DFT results

We ran PBEsol on FeCoB₂ (space group I-4m2, no. 119) (+2% uniaxial strain along [100]) and found that its volume is 7.8 Å³ per atom. When SiNb₂N₃ (space group P-3m1, no. 164) (-3.6% biaxial strain in the (0001) plane, other dimensions held) is calculated with SevenNet-l3i5 (machine-learned potential), the strain energy per atom is 57.18 meV per atom and the mean in-plane stress σ∥ (positive = tensile) is -27.86 GPa. We ran r²SCAN on Co₃Ni (space group Pm-3m, no. 221) (remark: doubtful: it includes the strain energy of another functional's geometry) and found that its E_form is -0.02 eV/atom. We ran MACE-MPA-0 (machine-learned potential) on tetragonal La2CoO4 (space group I4/mmm) and found that its volume is 13.8 Å³ per atom. In experiments on La2CoO4 (Cmce), the volume is 13.50 Å³/atom (diffraction). When CsCl-type cesium iodide is calculated with PET-MAD-S 1.6 (machine-learned potential) (remark: without LO-TO splitting), the highest optical phonon frequency at Γ is 58 1/cm. In the lab, CsI (Pm-3m) shows a highest zone-centre phonon of 63.71 cm⁻¹ (measured phonon dispersion). When TiMo4Te6Se4 (space group P3m1) is calculated with LDA (remark: doubtful: the average over energy may be far from the value at the Fermi level itself, and can even change the other way), the DOS near EF (about ±0.4 eV) is 0.561 states/eV per atom. When Cd3SeTe2 (space group Imm2) (+2.25% biaxial strain in the (001) plane, other dimensions held) is calculated with PBE, the hole effective mass mh* harmonically averaged over directions is 0.095 m0, the strain energy per atom is 8.632 meV per atom and the mean in-plane stress σ∥ (positive = tensile) is 1.713 GPa. We ran r²SCAN on zincblende gallium antimonide (+3% uniaxial strain along [111]) and found that its volume is 29.4 Å³ per atom. When bcc titanium is calculated with PBE (remark: doubtful: the cell is unstable against strain in DFT), the C11 is 92.29 GPa, the C12 is 113.8 GPa and the C44 is 41.01 GPa. We ran r²SCAN on ordered Hf₀.₂₅Ti₀.₇₅O₂ (space group Pmmm, no. 47) and found that its E_form is -3.46 eV/atom. We ran LDA on cobalt aluminide (space group R-3m, no. 166) (C2/m order) (remark: doubtful: it includes the strain energy of another functional's geometry) and found that its ΔE relative to the R-3m configuration is -0.141 meV per atom. When YAlN₂ (space group P4/mmm, no. 123) is calculated with PET-MAD-S 1.6 (machine-learned potential), the compression modulus is 175 GPa. We ran PBE on Ti4Mo4C5 (space group Cm) (+1% biaxial strain in the (010) plane) and found that its lattice constant a is 10.51 Å, its b is 6.054 Å, its cell parameter along the c axis is 6.111 Å, its density is 6.614 g cm⁻³, its average distance from each atom to its closest neighbor is 2.099 Å and its shortest bond length from C to its first coordination sphere is 2.077 Å. When NiAs-type chromium monotelluride (spins alternating (0001) planes) is calculated with PBEsol, the volume is 20.9 Å³ per atom. In experiments on CrTe (P63/mmc), the volume is 21.31 Å³/atom (diffraction). When MgZn₅O₆ (space group Cm, no. 8) is calculated with PBE (remark: doubtful: it includes the strain energy of another functional's geometry), the E_form is -1.61 eV/atom. We ran MACE-MPA-0 (machine-learned potential) on MgMn₅S₃Se₃ (space group P3m1, no. 156) (+3% biaxial strain in the (10-10) plane, other dimensions held) and found that its strain energy per atom is 13.35 meV per atom and its mean in-plane stress σ∥ (positive = tensile) is 2.795 GPa. We ran PBE on CaZr4O8 (space group R-3m) and found that its computed band gap is 0.00 eV. When TaNbO4 (space group Cmmm) (at 10 GPa) is calculated with MACE-MPA-0 (machine-learned potential), the volume is 11.7 Å³ per atom. When Ag₂Mg₂CO (space group R3m, no. 160) is calculated with PBE, the volume is 14.8 Å³ per atom. We ran r²SCAN on cristobalite-like germanium diselenide (space group I-42d, no. 122) (-0.8% uniaxial strain along [100]) and found that its computed band gap is 1.67 eV. In experiments on unstrained GeSe2 (amorphous, glass), the optical gap is 2.24 eV (approximate). When NaSn2As2 (space group R-3m) (at 1 GPa) is calculated with PBEsol, the volume is 24.8 Å³ per atom. In experiments on NaSn2As2 (R-3m) at ambient pressure, the volume is 25.55 Å³/atom (diffraction). We ran PBE on Pb₂CGe (space group R3m, no. 160) and found that its density of states at the Fermi level is 0.273 states/eV per atom and its average vF is 7.600 10⁵ m/s. When ZnSiN2 (space group R3m) (-2.4% biaxial strain in the (0001) plane) is calculated with GW (G0W0 from PBE), the computed Eg (direct) is 2.169 eV. When iron antimonate (space group F222, no. 22) is calculated with PBE, the density is 5.220 g cm⁻³, the average distance from each atom to its closest neighbor is 2.002 Å, the lattice constant a is 5.530 Å, the b is 5.532 Å, the cell parameter along the c axis is 10.05 Å and the mean bond length between the Sb site and its 6 nearest neighbours is 1.999 Å. When FeSbO4 (rutile, P42/mnm) is measured, the density is 6 g/cm³ (powder). We ran PBE on ordered Ta₀.₈Nb₀.₂N (space group Amm2, no. 38) and found that its volume is 10.9 Å³ per atom. When t-zirconia (+0.5% uniaxial strain along [110]) is calculated with rigid-ion Morse (force field) (remark: doubtful), the strain energy per atom is 0.543 meV per atom and the uniaxial tensile stress (negative in compression) is 3.140 GPa. When PbB₂CGe (space group Ima2, no. 46) (at 12 GPa) is calculated with MACE-MPA-0 (machine-learned potential), the volume is 13.4 Å³ per atom. When W2MoSi6 (space group C2/m) (+1.2% uniaxial strain along [001]) is calculated with PBE, the strain energy per atom is 2.151 meV per atom and the uniaxial tensile stress (negative in compression) is 4.298 GPa. We ran WC on ScAl3O6 (space group R3) (remark: doubtful: it includes the strain energy of another functional's geometry) and found that its E_form is -3.26 eV/atom. When Ti₃VO₈ (space group Cmmm, no. 65) (-1.2% biaxial strain in the (100) plane) is calculated with PBEsol, the longest Ti–neighbour distance in the first coordination sphere is 1.965 Å and the εzz (z normal to the (100) plane) is 0.457 %. When ordered Y₃Sc₀.₅Al₀.₅N₄ (space group R-3m, no. 166) is calculated with PET-OMAD-S (machine-learned potential), the E_form is -1.75 eV/atom. When ordered Hf₀.₇₅Ti₀.₂₅N (space group P2₁/m, no. 11) (+2.4% biaxial strain in the (100) plane, other dimensions held) is calculated with PBEsol, the average distance from each atom to its closest neighbor is 2.217 Å, the shortest bond length from Ti to its first coordination sphere is 2.176 Å and the longest Ti–neighbour distance in the first coordination sphere is 2.324 Å.